{"formula": "Sc2Cl2I3Br", "sg": "P1", "xc": "DFT (LDA)", "volume [Å³ per atom]": 31.6}
{"formula": "InGa4PAs4", "sg": "R3m", "xc": "r2SCAN+D4", "volume [Å³ per atom]": 23.1}
{"formula": "SbSO", "sg": "I4/mmm", "case": "under uniaxial strain of +2% in the [110] direction", "xc": "r2SCAN+D3(BJ)-ATM+SOC", "volume [Å³ per atom]": 17.5}
{"formula": "RbScIn2I6", "sg": "R3", "xc": "DFT-r2SCAN", "volume [Å³ per atom]": 46.2}
{"formula": "rhombohedral BiFeO₃", "case": "(0001) biaxial strain, ε = -3%", "xc": "DFT-r2SCAN", "volume [Å³ per atom]": 12.0, "experimental value": "unstrained BiFeO3 (R3c): volume 12.46 Å³/atom (298 K, diffraction)"}
{"formula": "ordered Sc₀.₅In₀.₅N", "sg": "P4/nmm", "case": "(001) biaxial strain, ε = -0.75%", "xc": "SevenNet-0 (machine-learned potential)", "volume [Å³ per atom]": 12.1}
{"formula": "stannite Cu2ZnSiTe4", "sg": "I-42m", "case": "+1.2% biaxial strain in the (100) plane", "xc": "PET-OMat-S+D3(BJ) (machine-learned potential)", "volume [Å³ per atom]": 26.3}
{"formula": "AlBN₂", "sg": "P-4m2", "case": "P = 5 GPa", "xc": "DFT-PBEsol", "volume [Å³ per atom]": 7.9}
{"formula": "CsCl-type CoSi", "sg": "Pm-3m", "xc": "DFT (LDA)", "volume [Å³ per atom]": 10.2}
{"formula": "GaAl₃As₃Sb", "sg": "P3m1", "xc": "B1WC", "volume [Å³ per atom]": 24.0}
{"formula": "Be3ZnSeTe3", "sg": "Pm", "xc": "BEEF-vdW", "volume [Å³ per atom]": 23.3}
{"formula": "Ba₂Ga₄Te₃Se₅", "sg": "Pm", "xc": "DFT-PBEsol", "volume [Å³ per atom]": 30.4}
{"formula": "Sr₂SnTe₃", "sg": "Immm", "xc": "PET-OMAD-S (machine-learned potential)", "volume [Å³ per atom]": 34.6}
{"formula": "BaIn₂Ga₂", "sg": "I4/mmm", "xc": "AM05", "volume [Å³ per atom]": 25.5}
{"formula": "Ga2BP3", "sg": "Imm2", "xc": "DFT-PBEsol", "volume [Å³ per atom]": 16.9}
{"formula": "Ca₂PF", "sg": "Pmmn", "case": "(001) biaxial strain, ε = +3%", "xc": "PBEsol+D3", "volume [Å³ per atom]": 20.9}